First-principles data

Task: estimate the DFT (r2SCAN) result for copper(I) aluminate (CuAlO₂) (space group P3m1, #156).
Answer: average Fermi velocity 1.149 10⁵ m/s

Experimentally, MnPd (CuAuI type, P4/mmm) has an ordered moment of 4.4 μB (for Mn, 298 K, neutron diffraction).
Task: estimate the DFT-PBEsol result for L10 MnPd (space group P4/mmm, #123) (remark: not the ground state).
Answer: average Fermi velocity 5.863 10⁵ m/s, spin polarization around the Fermi energy -36.96 % and highest spin magnetic moment among all atomic sites 3.832 μB

Task: estimate the DFT-PBEsol result for VMn (space group Pm-3m).
Answer: average Fermi velocity 5.086 10⁵ m/s

Q: What does r2SCAN+rVV10 give for Janus MoSSe (space group P3m1) (on the lattice of GeSSe)?
A: The average Fermi velocity is 2.579 10⁵ m/s.

Q: What does vdW-DF-cx give for NbVN2 (space group P3m1) (-1% uniaxial strain along [1-100])?
A: The average Fermi velocity is 2.668 10⁵ m/s.

Task: estimate the DFT-PBE result for AuBiO2 (space group P4mm).
Answer: average Fermi velocity 2.332 10⁵ m/s

Task: estimate the LDA (VWN) result for GaAlNSb (space group P3m1) (remark: doubtful).
Answer: average Fermi velocity 4.228 10⁵ m/s

Task: estimate the MS2 result for Mg3Sn (space group Pm-3m) (remark: doubtful).
Answer: average Fermi velocity 9.688 10⁵ m/s

Task: estimate the PBE+D2 result for LiAsSe2 (space group P4/mmm).
Answer: average Fermi velocity 3.516 10⁵ m/s and relative energy vs. the Cc polymorph 80.83 meV per atom

Task: estimate the DFT-PBEsol result for PdAgCuBi (space group P3m1) (remark: doubtful).
Answer: average Fermi velocity 7.408 10⁵ m/s

Task: estimate the DFT-PBEsol result for Mg2CeLa (space group Fm-3m) (-0.5% biaxial strain in the (001) plane).
Answer: average Fermi velocity 1.133 10⁵ m/s, highest spin magnetic moment among all atomic sites 0.784 μB, strain energy 0.190 meV per atom and mean in-plane stress (negative in compression) -0.193 GPa

Q: What does DFT (LDA) give for Tl₂SbBi (space group P4/mmm, #123) (lattice fixed to that of In₂SbBi) (remark: doubtful)?
A: The average Fermi velocity is 5.509 10⁵ m/s.

In experiments on NbN (Fm-3m), the shear modulus is 165 GPa (Voigt average of elastic constants measured by neutron scattering), the Young's modulus is 360 GPa (cubic, 298 K), the C11 is 608 GPa (295 K, neutron scattering), the C12 is 134 GPa (295 K, neutron scattering) and the C44 is 117 GPa (295 K, neutron scattering).
Task: estimate the DFT (r2SCAN) result for NbN (space group Fm-3m).
Answer: average Fermi velocity 8.988 10⁵ m/s, Voigt–Reuss–Hill shear modulus 127.5 GPa, VRH Young's modulus 338.3 GPa, c11 678.8 GPa, c12 148.5 GPa and c44 74.30 GPa

Task: estimate the WC result for zirconium mononitride (ZrN) (space group P6₃/mmc, #194) ((0001) in-plane biaxial strain of +1.6%, no out-of-plane cell relaxation) (remark: doubtful).
Answer: average Fermi velocity 4.606 10⁵ m/s

Task: estimate the DFT-PBE result for Si (space group P63/mmc) (remark: doubtful).
Answer: average Fermi velocity 14.41 10⁵ m/s

Q: What does DFT-PBEsol give for InBBi₂ (space group R3m, #160) (lattice fixed to that of InBSb₂) (remark: doubtful)?
A: The average Fermi velocity is 5.178 10⁵ m/s.